| Crystal | Space group | Case | Method | Remark | Result | experiment |
|---|---|---|---|---|---|---|
| Rb₂TlSbO₄ | #44 | - | mBEEF | - | volume 23.4 Å³/atom | - |
| CsCl-type TiRu | - | uniaxial [111] strain of -4.5% | r2SCAN+SOC | - | volume 14.2 Å³/atom | unstrained TiRu (Pm-3m): volume = 14.47 Å³/atom (diffraction) |
| K2CaZrS4 | P2/m | - | PBEsol | doubtful | static permittivity 21.8 | - |
| BaZn₃Ga | #107 | - | r2SCAN+D3(BJ) | - | calculated band gap 0.00 eV | - |
| BaInP | #156 | - | PET-OMAD-S (machine-learned potential) | - | bulk modulus 35 GPa | - |
| Na₂CaMgAs₂ | #115 | - | N12 | - | lowest optical phonon at the zone centre (negative if imaginary) 37.36 cm⁻¹ | - |
| KBr₂ | #12 | - | HSE06 | - | volume 42.4 Å³/atom | - |
| LiLa2CuO2S2 | P-4m2 | +1.6% biaxial strain in the (100) plane | PBEsol+D3 | - | energy relative to the unstrained cell 4.250 meV/atom; mean in-plane stress, positive in tension 2.581 GPa | - |
| tI16-B₂CO | - | under 5 GPa | HSE06 | - | calculated smallest direct gap 4.989 eV | - |
| NiAu | #129 | - | HSE06 | doubtful: the cell isn't fully relaxed | volume 14.9 Å³/atom | - |
| Cd3STe2 | Cmc21 | - | r2SCAN | - | density 5.468 g/cm³; mean distance to the nearest neighbour 2.650 Å; lattice constant a 13.44 Å; lattice constant b 7.721 Å; lattice constant c 7.310 Å; mean distance from the Cd site to its 4 nearest neighbours 2.745 Å | - |
| blue gold (AuIn₂) | - | - | LDA | - | density of states within about 0.2 eV of the Fermi level 0.335 states/eV per atom; mean Fermi velocity 11.70 10⁵ m/s | - |
| Ag₂ZnPbTe₄ | #121 | under 3 GPa | PBEsol | - | density of states within about 0.2 eV of the Fermi level 0.307 states/eV per atom | - |
| Ta2V2WCr | P4mm | - | HSE06 | - | volume 14.9 Å³/atom | - |
| YScCS | R3m | - | HSE06 | - | calculated smallest direct gap 0.979 eV | - |
| wurtzite InP | P63mc | +1.5% uniaxial strain along [1-100], other dimensions held | r2SCAN | - | lowest optical phonon at the zone centre (negative if imaginary) 54.92 cm⁻¹ | - |
| CdS | P42/mnm | -1.2% uniaxial strain along [110] | r2SCAN+D4 | - | mean electronic relative permittivity 5.173; long-wavelength refractive index (mean over directions) 2.274 | unstrained CdS (P63mc): refractive index = 2.32; unstrained CdS (wurtzite, P63mc): electronic permittivity = 5.2 (averaged) |
| Mo3WN4 | P-6m2 | - | PBEsol | - | density of states within about 0.4 eV of the Fermi level 0.526 states/eV per atom | - |
| Nb₆SnBi | #200 | - | r2SCAN | - | density of states within about 0.2 eV of the Fermi level 1.143 states/eV per atom | - |
| Na₃AgI₃Br | #221 | - | vdW-DF-cx | - | volume 30.5 Å³/atom | - |
| Na2SrAsF | P4/mmm | - | LDA | without LO-TO splitting | top optical phonon 318 cm-1 | - |
| CaSn₂S₃ | #164 | - | PBEsol | - | hole mass (harmonic mean over directions) 0.180 m_e; shear modulus (Hill average) 33.61 GPa; Young's modulus (Hill average) 85.31 GPa; elastic constant C11 101.6 GPa; elastic constant C12 33.15 GPa | - |
| lanthanum disulphide | #71 | - | r2SCAN+SOC | - | calculated band gap 1.96 eV | - |
| In2SeCl4 | I4/mmm | - | PET-OMat-S (machine-learned potential) | without LO-TO splitting | top optical phonon 250 cm-1 | - |